Benchmark for C5H9CuNO5 (P-1)

Volume: calculated: r²SCAN+rVV10 9.08 Å³/atom | measured: 9.99 Å³/atom (diffraction); 9.83 Å³/atom (193 K, diffraction)